Simulation summary

| formula | space group | functional | result | experiment |
|---|---|---|---|---|
| Sc₂NiIr₃Si₄ | #115 | r²SCAN | L* (CIELAB colour) 75; CIE a* 6; b* 5; CIELAB chroma C* 8 | - |
| Dy₄B₄O₁₁F₂ | #15 | r²SCAN | energy spacing of the two uppermost valence bands 0.00 eV | - |
| Ba2Pd6GaGe | C2/m | r²SCAN | gallium 4p occupation number per atom 2.3; occupied Ga 4p band centre relative to EF -2.70 eV; germanium 4s occupation number per atom 1.4; occupied Ge 4s band centre relative to EF -9.27 eV; germanium 4p occupation number per atom 3.0; occupied Ge 4p band centre relative to EF -3.23 eV | - |
| Sr₂ZrNbO₆ | #225 | r²SCAN | spectral reflectance R(λ) at 450 nm 7 %; spectral reflectance R(λ) at 550 nm 6 %; spectral reflectance R(λ) at 633 nm 1 %; spectral reflectance R(λ) at 650 nm 0.0 % | - |
| La₂Rh₃InAs₄ | #115 | r²SCAN | spectral reflectance R(λ) at 450 nm 44 %; spectral reflectance R(λ) at 550 nm 46 %; spectral reflectance R(λ) at 633 nm 46 %; spectral reflectance R(λ) at 650 nm 47 % | - |
| V₅Ir | #65 | r²SCAN | interband imaginary permittivity ε″ at 0.5 eV 73; interband imaginary permittivity ε″ at 0.75 eV 50; interband imaginary permittivity ε″ at 1 eV 43; interband imaginary permittivity ε″ at 1.25 eV 42; interband imaginary permittivity ε″ at 1.5 eV 42; interband imaginary permittivity ε″ at 2 eV 30 | - |
| Na₂SeO₄ | #63 | r2SCAN shifted to the HSE06 gap | n(0) 1.60; ε∞ 2.56; RI at 589 nm 1.61; long-wavelength birefringence 0.013; optical anisotropy Δn (589 nm) 0.013; reciprocal dispersive power 55 | Na2SeO4 (Fddd): refractive index = 1.506 (powder, at 589 nm, least principal value, grain immersion) |
| Sc6FeGa2 | P-62m | r²SCAN | interband imaginary permittivity ε″ at 3 eV 11; interband imaginary permittivity ε″ at 5 eV 6.1 | - |
| NaInSn₂Br₆ | #1 | r2SCAN+rVV10 | electric field gradient Vzz at Na 0.53 ×10²¹ V/m²; Na-site field-gradient asymmetry parameter 0.49; Na quadrupolar coupling constant CQ (absolute value) 1.32 MHz; highest ν_NQR(Na) 0.686 MHz; electric field gradient Vzz at In -2.24 ×10²¹ V/m²; In-site field-gradient asymmetry parameter 0.66 | - |
| InPuVCl₆ | #163 | r2SCAN+U+rVV10 | density-of-states mass of conduction electrons 21 mₑ; conduction band effective density of states Nc at 300 K 2.4e+21 per cm³; ΔE to next CB (same spin) 0.00 eV; DOS effective mass m*_DOS (holes) 21 mₑ; valence band effective density of states Nv at 300 K 2.4e+21 per cm³; splitting between the top valence band and the next same-spin band 0.00 eV | - |
| Y₆Si₂SbSe₃ | #12 | r2SCAN+rVV10 | average Bader volume per Y atom 16.2 Å³; average Bader volume per Si atom 34.5 Å³; average Bader volume per Sb atom 38.6 Å³; average Bader volume per Se atom 33.3 Å³ | - |
| CaNiBi2 | P4/nmm | r2SCAN+rVV10 | ρλ product along the least favorable axis 63.2 ×10⁻¹⁶ Ω m² | - |